{"formula": "La2InGa", "sg": "P4/mmm", "case": "(110) surface, 5.4 Å film", "xc": "MS-PBEl", "work function [eV]": 2.7}
{"formula": "r-Al₂Ti", "case": "W incorporated on the Al sublattice (next to 8 Al and 4 Ti), 1 in 16", "xc": "MACE-MPA-0 (machine-learned potential)", "substitutional energy [eV]": 0.8}
{"formula": "hexagonal SnFe₃", "xc": "DFT (PBEsol)", "electronic density of states near the Fermi level (within about 0.4 eV) [states/eV per atom]": 0.765, "spin polarization near EF [%]": -23.90, "maximum local spin moment [Bohr magnetons]": 2.239, "experimental value": "ordered moment = 2.2 μB (for Fe, saturation magnetisation)"}
{"formula": "indium bismuth oxide InBiO₄", "sg": "No. 13", "xc": "B3LYP", "theoretical largest Eg near the Fermi energy [eV]": 1.568, "theoretical ε(lowest unoccupied) − ε(highest occupied) [eV]": 1.568}
{"formula": "indium gallium aluminum nitride InGa₂Al₅N₈", "sg": "No. 115", "case": "neutral vacancy on the Ga sublattice, 32-atom cell", "xc": "MGGAC", "total spin moment per cell [Bohr magnetons]": 2.995, "maximum local spin moment [Bohr magnetons]": 0.539}
{"formula": "Cd2P3I", "sg": "C2/c", "case": "(010) surface, 9.3 Å film", "xc": "HSEsol", "theoretical smallest direct gap [eV]": 0.789, "experimental value": "bulk Cd2P3I (Cc): band gap = 1.83 eV"}
{"formula": "intermetallic Ti₂TaMoAl₈", "sg": "No. 25", "case": "Hg incorporated on the Al sublattice (site 3 of 8), 1 in 16", "xc": "DFT (PBEsol)", "substitutional energy [eV]": 1.1}
{"formula": "Cs2LiCoC6N6", "sg": "Fm-3m", "case": "neutral N vacancy, 32-atom cell", "xc": "hybrid DFT (HSE06)", "remark": "doubtful", "theoretical largest Eg near the Fermi energy [eV]": 2.106}
{"formula": "intermetallic NiCuSn₄", "sg": "No. 123", "case": "In incorporated on the Sn sublattice, 1 in 16", "xc": "SOGGA", "remark": "doubtful: it includes the strain energy of another functional's geometry", "substitutional energy [eV]": 0.0}
{"formula": "intermetallic V₂MoFe", "sg": "No. 225", "xc": "hybrid DFT (HSE06)", "theoretical electronic band gap [eV]": 0.0}
{"formula": "TaW2Mo2", "sg": "R-3m", "xc": "PET-OMat-S (machine-learned potential)", "E_f [eV/atom]": -0.1}
{"formula": "intermetallic Ru₃PtAl₄", "sg": "No. 47", "case": "Si incorporated on the Al sublattice (next to 6 Al and 8 Ru), 1 in 16", "xc": "r2SCAN+SOC", "electronic density of states near the Fermi level (within about 0.4 eV) [states/eV per atom]": 0.446}
{"formula": "intermetallic MgZn₂Al₂", "sg": "No. 139", "xc": "optB86b-vdW", "theoretical electronic band gap [eV]": 0.0}
{"formula": "barium aluminum telluride BaAl₂Te₄", "sg": "No. 125", "case": "(101) facet, 10.5 Å film", "xc": "hybrid DFT (HSE06)", "remark": "doubtful: the cells may differ in a second way, such as a distortion that only some of them made, so their differences needn't come from the stated change", "ionisation energy [eV]": 5.7}
{"formula": "intermetallic Nb₇Ir₆ (10-11) surface", "sg": "No. 166", "case": "8.9 Å film", "xc": "DFT (PBEsol)", "electronic density of states near the Fermi level (within about 0.2 eV) [states/eV per atom]": 1.033}
{"formula": "Cr2Co", "sg": "I4/mmm", "case": "Mn substituting for Co, 1 in 9", "xc": "DFT (PBEsol)", "remark": "doubtful", "total spin moment per cell [Bohr magnetons]": 1.476}